C20H24N4O10 (P-1), at 1.5 GPa / HSE06+D3 / calculated E_g^dir 3.116 eV
Al5GaPAs2Sb3 (Cm) / B1WC / calculated E_g^dir 1.413 eV
Al2PSb (I-42d), under uniaxial strain of -0.8% in the [100] direction / HSE / calculated E_g^dir 1.835 eV / hole eff. mass (directional harmonic avg.) 0.353 mₑ / energy relative to the unstrained structure 0.374 meV per atom / uniaxial stress (tension positive) -0.598 GPa
SbO2IF8 (P2_1/c), at 8 GPa / HSE06+D3(BJ) / calculated E_g^dir 4.974 eV
n-butane (C4H10), (001)-plane biaxial strain: -1.2% / SCAN0 / calculated E_g^dir 9.547 eV
zircon-type ScVO4 (I41/amd), +3% biaxial strain in the (110) plane / vdW-DF-C09 / calculated E_g^dir 2.571 eV; vs measured: unstrained ScVO4 (I41/amd): optical gap = 3.49 eV (77 K, lowest band of the luminescence excitation spectrum)
C6H16O14 (P-1), at 1 GPa / M06 (remark: doubtful: the run may have ended in a false, metastable or unconverged electronic or spin state) / calculated E_g^dir 7.862 eV
NaClF (I4/mmm) / B1WC / calculated E_g^dir 3.680 eV
N-Nb2O5, +2% biaxial strain in (001), no Poisson relaxation / HISS / calculated E_g^dir 4.259 eV / hole eff. mass (directional harmonic avg.) 8.859 mₑ / energy relative to the unstrained structure 16.29 meV per atom / average in-plane normal stress (+ tensile, − compressive) 8.906 GPa; vs measured: unstrained Nb2O5 (orthorhombic T-phase, Pbam): band gap = 3.42 eV (powder, UV-vis spectroscopy)
C5H4N2O3S2 (P-1) / DFT-LDA / calculated E_g^dir 2.266 eV
Xe (Im-3m) / r2SCAN+D3(BJ) / calculated E_g^dir 6.937 eV; vs measured: Xe (fcc, Fm-3m): band gap = 9.3 eV
Cu6SnMoS8 (F-43m), at 4 GPa / GGA-PBEsol / calculated E_g^dir 0.582 eV
Ag2ZnSiTe4 (I-4) / GGA-PBEsol / calculated E_g^dir 0.599 eV
B4P3As (I-42m), under uniaxial strain of -1% in the [001] direction / GGA-PBEsol / calculated E_g^dir 1.113 eV
Sr2Zr3O8 (C2/m) / RS-DDH / calculated E_g^dir 6.734 eV
ZnGa2Se4 (Fd-3m) / r2SCAN0 / calculated E_g^dir 2.571 eV; vs measured: ZnGa2Se4 (defective stannite, I-42m): band gap = 2.44 eV (single crystal, 0 K, temperature-dependent optical absorption)
TeI4 (I41/amd) / HSE06+D3 (remark: doubtful: the step to a band edge, which was taken from another method's bands, may not hold here) / calculated E_g^dir 2.556 eV
chalcopyrite AgGaTe2 / CAM-B3LYP / calculated E_g^dir 3.448 eV; vs measured: band gap = 1.32 eV (chalcopyrite, direct)
GaAlN2 (P6_3mc) / B1WC / calculated E_g^dir 3.863 eV
TlNO2 (P3_121) / HSE / calculated E_g^dir 3.253 eV
TaO2 (I4_1/a), shear strain of +1.5% between the [110] and [001] directions / HSEsol (remark: doubtful: the k-points may have missed a band edge, or a crossing of bands) / calculated E_g^dir 1.511 eV; vs measured: TaO2 (P42/mnm): band gap = 0.3 eV (film, spectroscopic ellipsometry)
AgAlClBr3 (P1) / DD-r2SCANH / calculated E_g^dir 6.297 eV
SnGe3Se2Te2 (R3m), uniaxial [1-100] strain of -2.25%, laterally clamped / N12 / calculated E_g^dir 0.419 eV
Fe4Si3Ge3 (C222), under uniaxial strain of -1.5% in the [001] direction / HSE / calculated E_g^dir 0.714 eV
MgAlInSnO6 (R3) / HSE / calculated E_g^dir 4.518 eV / hole eff. mass (directional harmonic avg.) 2.221 mₑ
orthorhombic AgAlO2, under uniaxial strain of +1.5% in the [010] direction / rev-vdW-DF2 / calculated E_g^dir 1.063 eV
MgZn3Hg2Te6 (C2), (001)-plane biaxial strain: +0.8% / revM11 / calculated E_g^dir 5.534 eV
SnS2 (P2_1/c) / HSE / calculated E_g^dir 2.875 eV; vs measured: SnS2 (P-3m1): smallest direct gap = 2.88 eV (optical measurement)
MoW3Te8 (Imm2), +2% biaxial strain in (010), no Poisson relaxation / PBE0 / calculated E_g^dir 1.820 eV
NaInS2 (R-3m) / LDA (VWN) / calculated E_g^dir 1.865 eV
Pb2GeO4 (P2_1/c) / HSE / calculated E_g^dir 3.924 eV
K3TeO3F3 (R3), (0001)-plane biaxial strain: +1.5% / GGA-PBEsol / calculated E_g^dir 2.660 eV